MnB₂ in P6/mmm was studied in r²SCAN+rVV10, where its net moment equals 0.00 μB per atom. Experiment gives MnB2 (P6/mmm) a saturation moment per atom of 0.0633 μB (AlB2 type). Within r2SCAN, a sheet of VSe2 (+2.4% biaxial strain in its plane) (remark: not the ground state; doubtful) is found to have a net moment of 0.36 μB per atom. ScAu2FeO4 in C2/m (+1% biaxial strain in the (001) plane) was studied in PBEsol, where its net moment equals 0.00 μB per atom. Within PW91, FeMnSr₂O₆ in P4/mmm (-0.8% isotropic strain within the (100) plane) is found to have a net moment of 0.70 μB per atom. Within LDA, VWO₄ in Cmmm is found to have a net moment of 0.27 μB per atom. Within PBE, CrHfN₂ in P3̄m1 is found to have a net moment of 0.60 μB per atom. Fe2CoNi in Pmmm (+0.5% uniaxial strain along [010]) was studied in LAK, where its net moment equals 2.00 μB per atom. Within LDA, AlMn₃Ge in Pm3̄m (external pressure of 10 GPa) is found to have a net moment of 1.24 μB per atom. Cu₂Co in Fm3̄m was studied in PBEsol, where its net moment equals 0.53 μB per atom. Ni in P6/mmm was studied in r2SCAN, where its net moment equals 0.70 μB per atom. In the lab, Ni (Fm-3m) shows a saturation moment per atom of 0.6 μB (bulk). VTiO₄ in P4̄2₁m (+3% strain applied along the [110] axis) was studied in PBEsol, where its net moment equals 0.17 μB per atom. Within PBEsol, NiPtCoMn in Pmm2 (remark: doubtful) is found to have a net moment of 1.33 μB per atom. CoPd in C2/m was studied in AM05, where its net moment equals 1.10 μB per atom. As measured, CoPd (alloy, Fm-3m) has a saturation moment per atom of 1.165 μB (magnetic induction). SrCu2B2O6 in I4/mcm was studied in HSE06 (remark: not the ground state; doubtful), where its net moment equals 0.18 μB per atom. Cu2OF2 in C2/m (on the lattice of Sn2OF2) was studied in LDA, where its net moment equals 0.00 μB per atom. Fe9CoPd2 in P4/mmm (+1.5% biaxial strain in the (001) plane, other dimensions held) was studied in LDA, where its net moment equals 2.17 μB per atom.